FeCu3 (P4/mmm), (110) surface, 5.4 Å film | DFT (LDA) | near-Fermi-level density of states (DOS, window half-width ≈ 0.2 eV): 0.758 states/eV per atom | spin polarization around the Fermi energy: -61.66 % | largest single-site spin moment (m_max): 2.758 μ_B
GeBi2Te4 (R-3m), atomically thin sheet, 2-layer | DFT-HSE06 | calculated band gap: 1.00 eV [measured: bulk GeBi2Te4 (R-3m): band gap = 0.2 eV]
cadmium tin telluride Cd3SnTe4 (P4/mmm), substitutional In impurity at the Sn site (In_Sn), 1 of 4 replaced | DFT-r2SCAN | near-Fermi-level density of states (DOS, window half-width ≈ 0.4 eV): 0.198 states/eV per atom
(11-20) Ga2NP surface (P3m1), 3.5 Å thick | WC | calculated band gap: 2.31 eV